Crystal  Symmetry  Functional  Computed band-gap energy [eV]  experiment
HgIn8PbSe20Zn5  I-4  r2SCAN+rVV10  0.56  -
Al2P2SZn  P3m1  HSE06  2.00  -
CdCu2Se4Si  I-42m  r2SCAN  0.75  -
Ag6HfY  P4mm  r2SCAN  0.00  -
CsK5Mg6F18  C2/m  HSE06  9.59  -
Co8O32OsS7  Pm  HSE06  2.73  -
rhombohedral perovskite KNbO3  -  HSE06  3.68  -
Ba3SrZr2Nb2O12  P-3  DD-r2SCANH with spin-orbit coupling  2.24  -
O2Si  C2/m  HSE06  7.34  O2Si (P3221): optical gap 8.5 eV (the onset of absorption, not the exciton's peak, at 80 K, by optical absorption, on a single crystal)
infinite-layer CaCuO2  -  HSE06  2.36  band gap 1.5 eV
Ba8Bi4Ga3O24Sc  I4/mmm  HSE06  1.32  -
O14Te12Th13  I4/mmm  HSE06  0.91  -
ThNH  P4/nmm  HSE06  2.59  -
HfSi2N4  R-3m  HSE06  2.82  -
Li31MnO8SCl15  P4mm  PBE0  5.39  -
Nb2Re3Ta  Pm  r2SCAN  0.00  -